First-principles data

- Sn<sub>2</sub>TiS<sub>4</sub>TeSe (Cm): r2SCAN+D3(BJ) bulk modulus B 31 GPa
- Cs<sub>2</sub>Rb<sub>2</sub>K<sub>4</sub>PdPt<sub>3</sub>Te<sub>8</sub> (P1): MACE-MPA-0 (machine-learned potential) shear sound speed (polycrystalline) 1.153 km s⁻¹, θ<sub>D</sub> from elastic constants 116.6 K
- zinc-blende boron arsenide, (110) surface, 11.8 Å thin film: HSE06@PBE calculated direct band gap 2.070 eV [experiment: bulk BAs (zinc blende, F-43m): smallest direct gap 4.12 eV (300 K, spectroscopic ellipsometry)]
- β-CuCNS (P6<sub>3</sub>mc), point defect Pd<sub>Cu</sub>, 1-in-8 replacement: r²SCAN lattice parameter a 3.791 Å, unit cell dimension c 10.99 Å, average distance from the impurity site to its closest neighbour 2.087 Å, volume change per atom 0.850 %
- Mg<sub>2</sub>Zn<sub>5</sub>O<sub>7</sub> (Immm), point defect Cu<sub>Zn</sub> (site 2 of 3), doped with 20% copper: HSE calculated widest band gap in the vicinity of the Fermi level 0.960 eV, calculated HOMO-LUMO energy gap ΔE<sub>HL</sub> 0.000 eV
- Fe<sub>5</sub>Sn (C2/m): r²SCAN formation energy from the elements 0.0 eV per atom
- AuRhGeS4 (Imma): PBEsol+DMFT max. long-lived d moment (PM state) 0.018 μ_B, max. instantaneous d moment 1.190 μ_B
- L10 VRh, point defect W<sub>V</sub>, 1-in-16 replacement: r²SCAN density of states within about 0.4 eV of the Fermi energy 1.001 states/eV per atom